Simulation summary

Task: estimate the rev-vdW-DF2 result for C15 GdFe2 (Fd-3m).
Answer: m_spin(Gd) 7.25 μ_B and m_spin(Fe) 1.90 μ_B

When PtSe2 (P-3m1) is measured, a = 3.732, c = 5.072 Å (CdI2 type).
Q: What does vdW-DF2 give for platinum diselenide (PtSe2) (P-3m1, No. 164)?
A: The unit cell dimension a is 3.877 Å and the c lattice constant is 5.697 Å.

Measurements on TmNi2B2C (I4/mmm) find a = 3.49, c = 10.628 Å (5 K, 11B-enriched, neutron powder diffraction).
Q: What does optB86b-vdW give for thulium nickel borocarbide (TmNi2B2C) (I4/mmm, No. 139)?
A: The unit cell dimension a is 3.477 Å and the c lattice constant is 10.475 Å.

Measurements on TiSe2 (P-3m1) find a = 3.53 Å (hexagonal).
Task: estimate the AM05 result for 1T-titanium diselenide (P-3m1, No. 164).
Answer: unit cell dimension a 3.470 Å and c lattice constant 6.338 Å

Experiment gives SrCl2 (Fm-3m) a = 6.994 Å (cubic).
Task: estimate the r²SCAN-L result for fluorite-type SrCl2 (Fm-3m).
Answer: unit cell dimension a 6.962 Å

As measured, GdCd4O(BO3)3 (Cm) has a volume of 12.04 Å³/atom (293 K, diffraction).
Q: What does AM05 give for GdCd4O(BO3)3 (Cm, No. 8)?
A: The mean atomic volume is 12 Å^3/atom.

In the lab, LuN (Fm-3m) shows a formation enthalpy of -72.2 kcal/mol (NaCl type).
Q: What does HSEsol give for lutetium mononitride (LuN) (Fm-3m, No. 225)?
A: The formation energy per atom is -2.0 eV per atom.

Experiment gives CaTe2O5 (phase not stated) a static permittivity of 19.3 (ceramic, at 10 GHz).
Task: estimate the PBE0 result for CaTe2O5 (P2_1/c, No. 14).
Answer: static relative permittivity 12

Experiment gives LiBO2 (P21/c) a formation enthalpy of -1032.2 kJ/mol (298.15 K).
Task: estimate the r2SCAN meta-GGA result for LiBO2 (P21/c).
Answer: formation energy per atom -2.5 eV per atom

As measured, LiN3 (C2/m) has a = 5.627, b = 3.319, c = 4.979 Å (on the paper's own axes).
Q: What does AM05 give for LiN3 (C2/m)?
A: The unit cell dimension a is 5.635 Å, the length of lattice vector b is 3.350 Å, the c lattice constant is 4.957 Å and the ∠(a, c) is 107.10 °.

Q: What does HSEsol give for yttrium(III) chloride (YCl3) (C2/m, No. 12)?
A: The theoretical energy gap is 6.3 eV.

Experiment gives SrMoO4 (I41/a) a refractive index of 1.94 (scheelite, single crystal).
Q: What does PBE0 give for scheelite-type SrMoO4 (I41/a) (remark: of the electrons alone, at long wavelengths)?
A: The refr. index is 1.81 and the birefringence magnitude is 0.00113.